DFT results

With GFN1-xTB (tight binding), we obtain for hexagonal tungsten molybdenum sulfide WMoS4 [P-6m2] (-2% (0001) biaxial strain) (remark: doubtful: it relaxed to a cell whose proportions differ from the given one's by over 8%; without LO-TO splitting) a highest zone-center phonon frequency of 458 cm⁻¹.
Calculations on tetragonal Pt-Bi compound Pt2Bi [P4/nmm] with SevenNet-l3i5 (machine-learned potential) (remark: doubtful: it relaxed to a cell whose proportions differ from the given one's by over 8%; without LO-TO splitting) yield a highest zone-center phonon frequency of 124 cm⁻¹.
Calculations on MnCoPdNi [Pmmm] with PET-OMat-S (machine-learned potential) (remark: without LO-TO splitting) yield a highest zone-center phonon frequency of 254 cm⁻¹.
With PET-MAD-S 1.6+D3(BJ) (machine-learned potential), we obtain for tetragonal In2GaPAs2 [P-4m2] (remark: without LO-TO splitting) a highest zone-center phonon frequency of 340 cm⁻¹.
Calculations on HfTiW2Si4 [Pm] with PET-OMat-S (machine-learned potential) (remark: without LO-TO splitting) yield a highest zone-center phonon frequency of 427 cm⁻¹.
With SevenNet-l3i5 (machine-learned potential), we obtain for trigonal mercury gallium aluminum oxide Hg2GaAlO4 [P-3m1] (remark: without LO-TO splitting) a highest zone-center phonon frequency of 611 cm⁻¹.
As measured, AlAs (zinc blende, F-43m) has a highest zone-centre phonon of 363 cm⁻¹ (Raman). With DFT-PBE, we obtain for wurtzite AlAs (remark: without LO-TO splitting) a highest zone-center phonon frequency of 350 cm⁻¹.
When GaP (zincblende, F-43m) is measured, the highest zone-centre phonon is 365 cm⁻¹ (quoted experimental phonon frequency). Calculations on wurtzite GaP with DFT-PBE (remark: without LO-TO splitting) yield a highest zone-center phonon frequency of 356 cm⁻¹.
With DFT-PBEsol, we obtain for orthorhombic potassium chromium oxide K2CrO4 [Cmcm] (with the lattice vectors of Ag2CrO4) (remark: without LO-TO splitting) a highest zone-center phonon frequency of 1063 cm⁻¹.
Calculations on orthorhombic Ti-Mo-Co-Al compound TiMoCoAl [Pmmm] with DFT-PBE (remark: without LO-TO splitting) yield a highest zone-center phonon frequency of 391 cm⁻¹.
With WC, we obtain for rhombohedral magnesium cadmium sulfide MgCdS2 [R3m] (remark: without LO-TO splitting) a highest zone-center phonon frequency of 333 cm⁻¹.
With PET-OMAD-S (machine-learned potential), we obtain for a free-standing 2D crystal of lead bromide PbBr2 (remark: without LO-TO splitting) a highest zone-center phonon frequency of 136 cm⁻¹.